Q: What does GGA-PBE give for NbAl (P4/mmm, #123)?
A: The elastic tensor component C<sub>44</sub> is 104.0 GPa.

Q: What does PBE+D3(BJ) give for trigonal Se (P3221) (-0.8% uniaxial strain along [11-20])?
A: The mean atomic volume is 24.1 Å³/atom.
As measured, unstrained Se (P3221) has a volume of 27.10 Å³/atom (diffraction).

Q: What does GGA-PBEsol give for Al<sub>5</sub>GaP<sub>6</sub> (P31m, #157) ((0001) plane strained biaxially by -0.8%)?
A: The energy relative to the unstrained structure is 1.582 meV per atom and the mean in-plane stress (negative in compression) is -1.547 GPa.

Task: estimate the HSE06@PBE result for SnZnO2 (Cm).
Answer: calculated min. direct gap 2.239 eV

Task: estimate the SevenNet-l3i5+D3(BJ) (machine-learned potential) result for Zn4GeSiO8 (I-4) (+1.5% uniaxial strain along [001], other dimensions held).
Answer: energy relative to the unstrained structure 1.400 meV per atom and applied uniaxial stress (σ > 0 for tension) 2.481 GPa

Q: What does GGA-PBEsol give for AlN (F-43m, #216) ((111) plane strained biaxially by +1%)?
A: The mean atomic volume is 10.7 Å³/atom.
Experimentally, unstrained AlN (P63mc) has a volume of 10.43 Å³/atom (diffraction).

Task: estimate the MACE-MPA-0+D3(BJ) (machine-learned potential) result for MgZnSn<sub>2</sub>O<sub>6</sub> (R3, #146).
Answer: heat of formation -2.05 eV atom⁻¹

Task: estimate the PET-OMat-S (machine-learned potential) result for Hf<sub>3</sub>ZrTi<sub>2</sub>N<sub>6</sub> (P-1, #2).
Answer: G<sub>VRH</sub> 141.6 GPa, Young's modulus (Voigt–Reuss–Hill average) 356.8 GPa, Poisson's ratio (Voigt–Reuss–Hill average) 0.260, v<sub>L</sub> (polycrystal) 6.600 km s⁻¹, S-wave velocity of the polycrystalline material 3.760 km s⁻¹ and Debye temperature (elastic) 557.1 K

Task: estimate the LDA result for Cd<sub>6</sub>S<sub>2</sub>SeTe<sub>3</sub> (Cm, #8) ((001) plane strained biaxially by -2%).
Answer: mean atomic volume 28.4 Å³/atom

Q: What does PET-MAD-S 1.6 (machine-learned potential) give for C (Fd-3m, #227) ((001) plane strained biaxially by +0.5%)?
A: The mean atomic volume is 5.7 Å³/atom.
Experimentally, unstrained C (Fd-3m) has a volume of 5.67 Å³/atom (323 K, diffraction).

Q: What does WC give for 4H-SiC ((0001) plane strained biaxially by +1%) (remark: doubtful: the result may have an error that comes from the set-up or the analysis)?
A: The electron effective mass is 0.34 mₑ.
In the lab, unstrained SiC (4H, P63mc) shows an electron mass of 0.36 m_e (conductivity).

Task: estimate the GGA-PBE result for YPdGa<sub>2</sub> (Cmmm, #65).
Answer: crystal density 6.968 g/cm^3, ⟨d<sub>NN</sub>⟩ 2.665 Å, lattice parameter a 4.187 Å, unit-cell edge length b 18.30 Å, c lattice constant 4.165 Å and mean Y-site bond distance (CN = 14) 3.270 Å